Calculated properties

Within PBEsol, TaW2Mo (Immm) is found to have a DOS near E<sub>F</sub> (about ±0.4 eV) of 0.434 states/eV per atom. Within PBEsol, rock-salt TiC (Fm-3m) is found to have a DOS near E<sub>F</sub> (about ±0.4 eV) of 0.160 states/eV per atom, a G<sub>VRH</sub> of 190.3 GPa, a Hill-averaged Young's modulus of 461.3 GPa, a C<sub>11</sub> of 551.9 GPa, a C<sub>12</sub> of 124.1 GPa and a C<sub>44</sub> of 176.1 GPa. As measured, TiC (Fm-3m) has a shear modulus of 188 GPa (isotropic average), a Young's modulus of 450 GPa, a C11 of 500 GPa, a C12 of 113 GPa (cubic, single crystal, 298 K) and a C44 of 175 GPa (cubic, single crystal, 298 K). Within r²SCAN, Ni3PtSi8 (Pm-3m) is found to have a DOS near E<sub>F</sub> (about ±0.4 eV) of 0.242 states/eV per atom, a G<sub>VRH</sub> of 47.23 GPa, a Hill-averaged Young's modulus of 129.1 GPa, a highest Γ-point phonon frequency of the simulation cell of 444.0 1/cm, an alloy formation enthalpy from the Fm-3m parent compounds NiSi<sub>2</sub> and PtSi<sub>2</sub> of 20.89 meV/atom and a ν<sub>VRH</sub> of 0.367. Within SG4, tetragonal IrRhPt<sub>10</sub> (#139) (at 3 gigapascals) is found to have a DOS near E<sub>F</sub> (about ±0.4 eV) of 1.441 states/eV per atom. Within rVV10, HfSnZrSe5Te (Cm) is found to have a DOS near E<sub>F</sub> (about ±0.4 eV) of 0.297 states/eV per atom, a G<sub>VRH</sub> of 16.74 GPa, a Hill-averaged Young's modulus of 42.22 GPa, a highest Γ-point phonon frequency of the simulation cell of 218.7 1/cm, an alloy formation enthalpy from the Cm parent compounds Hf<sub>2</sub>ZrSe<sub>5</sub>Te and Sn<sub>2</sub>ZrSe<sub>5</sub>Te of 16.85 meV/atom and a ν<sub>VRH</sub> of 0.261. orthorhombic WPt<sub>2</sub>Cu (#65) was studied in r²SCAN, where its DOS near E<sub>F</sub> (about ±0.4 eV) equals 0.475 states/eV per atom. tetragonal TaNbCo<sub>4</sub>Al<sub>6</sub> (#139) was studied in OFR2, where its DOS near E<sub>F</sub> (about ±0.4 eV) equals 0.510 states/eV per atom. Within vdW-DF3-opt2, trigonal AlB<sub>2</sub>N<sub>2</sub>P (#156) is found to have a DOS near E<sub>F</sub> (about ±0.4 eV) of 0.071 states/eV per atom.